DFT results

ordered Si0.5Ge0.5(100) [Pmma], 5.9 Å slab, dangling bonds saturated with H
functional: GGA-PBE
ionization potential: 4.76 eV

CsGaS2-mC16(001), d_slab = 11.0 Å
functional: GGA-PBE
surface energy: 0.36 J/m²

BaCd2P2(11-20) [P-3m1], d_slab = 4.5 Å
functional: GGA-PBEsol
remark: doubtful: it includes the strain energy of another functional's geometry
surface energy: 0.63 J/m²

Ta5NbC3 [Cm], V substituting for Ta (site 1 of 5), 5% V
functional: r²SCAN
density of states within about 0.4 eV of the Fermi level: 0.276 states/eV per atom

rocksalt barium monosulfide
functional: r²SCAN
volume: 33.4 Å³ per atom
experiment: volume 32.58 Å³/atom (diffraction)

HfCoNiSi2(100) [I-4m2], d_slab = 5.6 Å
functional: GGA-PBE
surface energy: 2.34 J/m²

CuAl3 [P4/mmm], Cd_Al center (next to 12 Al), site fraction 1/24
functional: r2SCAN+SOC
remark: doubtful: it includes the strain energy of another functional's geometry
substitution energy: 0.81 eV

ordered SrHf0.5Ti0.5O3 [I4/m]
functional: MACE-MPA-0 (machine-learned potential)
lowest optical phonon at the zone centre (negative if imaginary): -39.96 cm⁻¹

AgCuIn2Te4 [I-4], Ti substituting for In (site 1 of 2), 1 in 8
functional: HSE
net spin moment of the cell: 1 μB
largest spin moment on one atom: 0.950 μB

δ′-niobium(III) nitride [P63/mmc]
functional: GGA-PBE
density of states within about 0.4 eV of the Fermi level: 0.213 states/eV per atom

ordered Ge0.5Si0.5O2 [F222]
functional: GGA-PBEsol
volume: 9.6 Å³ per atom

magnesium metagermanate (MgGeO3) [C2/m], (100) facet, d_slab = 11.6 Å
functional: HSE06@PBE
calculated smallest direct gap: 3.386 eV
experiment: bulk MgGeO3 (Pbca): optical gap 5.68 eV (polycrystal, 295 K, diffuse reflectance)

Ba2ZrSnO6 [Fm-3m], Sb_Sn center, site fraction 1/4
functional: GGA-PBE
lattice constant a: 8.445 Å
mean distance from the doped site to its 6 nearest neighbours: 2.139 Å
change in volume per atom: 0.995 %

La2FeAlO6 [R-3]
functional: GGA-PBEsol
lattice constant a: 5.476 Å
lattice constant c: 13.20 Å

Cu3Au-type VIr3(111), d_slab = 11.0 Å
functional: GGA-PBEsol
density of states within about 0.2 eV of the Fermi level: 0.838 states/eV per atom

Co2HfSi2(100) [I4/mmm], d_slab = 7.4 Å
functional: GGA-PBEsol
mean distance to the nearest neighbour: 2.322 Å
distance between the film's outermost nuclei: 5.883 Å
shortest distance between two atoms: 2.184 Å

ordered Mg0.5Zn0.5S0.5Se0.5(11-20) [P3m1], d_slab = 6.1 Å
functional: HSE06@PBE
calculated smallest direct gap: 3.616 eV

ordered Hf0.5Zr0.5GeO4 [I-4]
functional: SevenNet-l3i5 (machine-learned potential)
shear modulus (Hill average): 83.80 GPa
Young's modulus (Hill average): 222.1 GPa
elastic constant C11: 376.3 GPa
elastic constant C12: 169.1 GPa
elastic constant C13: 137.8 GPa
elastic constant C33: 290.1 GPa

ordered Sn0.5Si0.25Ge0.25O2 [Pm]
functional: MACE-MPA-0 (machine-learned potential)
formation energy: -1.96 eV per atom

ordered Hf0.5Zr0.5NiSn [R3m]
functional: DFT-LDA
mean electron effective mass: 0.50 electron masses

ordered PdGe0.5Si0.5 [Pmn21]
functional: PET-OMAD-S (machine-learned potential)
lowest optical phonon at the zone centre (negative if imaginary): 94.72 cm⁻¹

2H-MoSe2 [P63/mmc], neutral Se-on-Mo antisite, 24-atom cell, Mo-rich
functional: PBE+D3(BJ)
formation energy: 6.10 eV

ordered LiGaSi0.5Ge0.5 [P-4m2]
functional: GGA-PBEsol
bulk modulus: 60 GPa

half-Heusler yttrium platinum bismuth
functional: GGA-PBEsol
volume: 24.5 Å³ per atom